DFT results

| crystal | space group | system | method | remark | result | observed |
|---|---|---|---|---|---|---|
| α-SnS | Pnma | +1% biaxial strain in the (100) plane | HSE | - | calculated smallest direct gap 1.800 eV | unstrained SnS (orthorhombic, Pnma): smallest direct gap 1.3 eV |
| AlCoRhNi | Pmmm | - | RPA@PBEsol | doubtful: it includes the strain energy of another functional's geometry | energy of formation -0.35 eV/atom | - |
| Sc2WB6 | P6/mmm | - | r²SCAN | - | volume 9.3 Å³/atom | - |
| Co2AlSi2 | P-3m1 | - | GGA-PBEsol | - | lowest optical phonon at the zone centre (negative if imaginary) 215.7 cm⁻¹ | - |
| Sn2Ge2SSe3 | R3m | -0.75% strain applied along the [11-20] axis | r²SCAN | - | lowest optical phonon at the zone centre (negative if imaginary) 37.68 cm⁻¹ | - |
| cadmium selenide (CdSe) | Fm-3m | (001) plane strained biaxially by +2% | HSE12 | - | energy relative to the unstrained cell 6.786 meV/atom; mean in-plane stress, positive in tension 2.251 GPa | - |
| Ta3NbPd4 | I4/mmm | - | r²SCAN+D3(BJ)-ATM+SOC | - | density of states within about 0.4 eV of the Fermi level 0.684 states/eV per atom; energy of mixing from NbPd and TaPd in the P4/mmm structure -1.662 meV/atom | - |
| TaWMoRh | P4mm | - | HSE | - | volume 15.7 Å³/atom | - |
| BaMgZnGa2 | I-4m2 | +1% uniaxial strain along [110] | GGA-PBEsol | - | volume 23.1 Å³/atom | - |
| ScAlN2 | P3m1 | at 2.5 GPa | r²SCAN | - | calculated smallest direct gap 3.592 eV | - |
| KHI2 | R-3m | - | GGA-PBEsol | - | static permittivity 7.7 | - |
| HgZn5Te6 | C222 | - | GGA-PBEsol | - | lowest optical phonon at the zone centre (negative if imaginary) 33.60 cm⁻¹ | - |
| α-TiPt | - | shear strain of +3.38% between the [100] and [010] directions | PET-OMat-S (machine-learned potential) | without LO-TO splitting | top optical phonon 239 cm-1 | - |
| Ca2SrCl6 | P-62m | - | HSE06+BSE | - | refractive index at 589 nm with excitons 1.979 | - |
| CaAlPO | P6_3mc | - | SOGGA11 | - | mean electron mass 0.34 m_e | - |
| Ni2CuSn | I4/mmm | - | DFT-LDA | - | volume 12.4 Å³/atom | Ni2CuSn (Fm-3m): volume 13.05 Å³/atom (diffraction) |
| cubic zirconium dioxide | Fm-3m | - | GGA-PBEsol | - | highest zone-centre vibration of the computed cell 677.5 cm⁻¹ | - |
| MgPb3Sn2Se6 | P3m1 | - | r²SCAN | - | lowest optical phonon at the zone centre (negative if imaginary) 20.36 cm⁻¹ | - |
| Hf5C2Ge2Sn | R3m | - | DFT-LDA | - | density of states within about 0.2 eV of the Fermi level 0.538 states/eV per atom | - |
| Cd3ZnS4 | Amm2 | - | PET-OMat-S (machine-learned potential) | - | mean lattice thermal conductivity at 300 K 8.988 W/(m K); mean lattice thermal conductivity at 300 K with a single isotope of each element 9.367 W/(m K) | - |
| YNi3Cu2 | P6/mmm | - | r²SCAN | - | lattice constant a 4.908 Å; lattice constant c 3.925 Å; density 7.952 g/cm³; mean distance to the nearest neighbour 2.489 Å; shortest distance from Ni to its first shell of neighbours 2.420 Å; longest distance from Ni to its first shell of neighbours 2.454 Å | - |
| BaSiF6 | Fm-3m | +1.5% biaxial strain in the (001) plane | GGA-PBEsol | - | volume 19.9 Å³/atom | unstrained BaSiF6 (R-3m): volume 13.08 Å³/atom (diffraction) |
| KLi2VO4 | I-42m | - | GGA-PBEsol | - | lowest optical phonon at the zone centre (negative if imaginary) 157.0 cm⁻¹; mean electronic relative permittivity 3.240; long-wavelength refractive index (mean over directions) 1.800; birefringence (extraordinary less ordinary index) 0.041 | - |
| Mn2Nb5 | R-3m | - | GGA-PBEsol | - | volume 15.4 Å³/atom | - |